First-principles data

formula; symmetry; theory; V/N [Å³/atom]; lab value
β-cristobalite silica; I-42d, #122; r2SCAN; 15.0; SiO2 (P3221): volume = 13.03 Å³/atom (diffraction)
ZrPt5Zn4; P4/mmm; PET-OMAD-S (machine-learned potential); 14.6; -
KBiTe2; R-3m, #166; PET-OMat-S (machine-learned potential); 38.1; -
BaFe2Si2; I4/mmm, #139; PBEsol; 18.3; -
Pt2AuCu5; I4/mmm; r2SCAN; 13.3; -
TaSiGe; P3112, #151; PBEsol; 15.0; -
Nb2MoWSe8; Pm; r2SCAN+D3(BJ); 21.1; -
Y2In4O9; Cm, #8; SevenNet-l3i5 (machine-learned potential); 13.3; -
ScRu4Sn6; I-42m, #121; SevenNet-l3i5 (machine-learned potential); 21.3; -
Ba4Pd4LiAg3Zn4; R3m, #160; PET-OMat-S (machine-learned potential); 25.5; -
ordered Rb0.5Li0.5Br; Immm, #71; PBEsol; 30.6; Rb0.5Li0.5Br (Cmcm): volume = 31.56 Å³/atom (diffraction)
ScMnGe; P4/nmm, #129; PBEsol; 16.1; -
Mg3Zn2CdSe3Te3; Cm, #8; PBEsol; 28.2; -
Rb2MgCl2Br2; I4/mmm, #139; PET-MAD-S 1.6 (machine-learned potential); 30.8; -
Hf2Ta2GaSi; C2, #5; r2SCAN; 17.5; -
MgTi2Pt2; P4/mbm; PBEsol; 16.5; -
ScZrZn2; P4/mmm; PBEsol; 17.9; -
TiTa6Nb2; P-3m1, #164; r2SCAN+D3(BJ); 17.6; -
Ca3MgO12; C2, #5; PBEsol; 11.3; -
BeZnTe2; Pna21, #33; HSE06; 25.4; -
CrIr4Ru; Amm2, #38; r2SCAN; 13.7; -
BaSr2TeS2; Cc, #9; HSE06; 32.7; -
Cd2SnSiP4; Ama2; r2SCAN; 23.4; -
LuScO3; Pnma; SevenNet-l3i5 (machine-learned potential); 12.1; -